Computed values

* CdSnSb2 (R3m), -1.5% biaxial strain parallel to (0001): DFT-PBEsol mean atomic volume 33.8 Å³ per atom
* cubic perovskite barium titanate, +2% axial strain in the [001] direction: DFT-PBE mean atomic volume 13.2 Å³ per atom; vs experimental value: unstrained BaTiO3 (Pm-3m): volume 12.86 Å³/atom (diffraction)
* Pb2ZrTiO6 (PZT 50/50) (Pmm2): SevenNet-0 (machine-learned potential) mean atomic volume 14.1 Å³ per atom
* CoZnAl (F-43m): MACE-MPA-0 (machine-learned potential) Hill-averaged shear modulus GH 23.84 GPa, E_Hill 66.66 GPa, second-order elastic constant C11 146.9 GPa, second-order elastic constant C12 90.47 GPa, second-order elastic constant C44 21.29 GPa, ν (Hill average) 0.398
* Co3Fe5 (Cmm2), under 12 GPa: LDA (VWN) density of states N(E) averaged over approximately EF ± 0.2 eV 1.257 states/eV per atom, spin polarization near EF -26.81 %, highest spin magnetic moment among all atomic sites 2.346 Bohr magnetons
* CoP6Te2 (P-62m): DFT (LDA) formation energy 0.32 eV/atom
* CdZnSi2O6 (R3), +2% axial strain in the [1-100] direction: DFT-PBEsol strain-induced change in total energy 3.328 meV atom⁻¹, uniaxial stress (tension positive) 5.686 GPa
* NbSe2 (niobium diselenide) (R-3m): r2SCAN+rVV10 calculated band-gap energy 0.00 eV; vs experimental value: NbSe2 (2H, P63/mmc): band gap 0 eV (a metal, no gap)
* ScCu2 (I4/mmm): PET-MAD-S 1.6 (machine-learned potential) minimum optical phonon frequency ω_min at the Γ point (imaginary modes negative) 159.0 cm^-1
* β-manganese monoboride: DFT-PBEsol density of states N(E) averaged over approximately EF ± 0.2 eV 0.567 states/eV per atom, spin polarization near EF 33.27 %, highest spin magnetic moment among all atomic sites 1.742 Bohr magnetons
* ScInN2 (P3m1): DFT-PBEsol mean atomic volume 14.9 Å³ per atom
* Ga3P2As (Imm2), at the lattice parameters of In3P2As: MACE-MPA-0 (machine-learned potential) bulk modulus K 18 GPa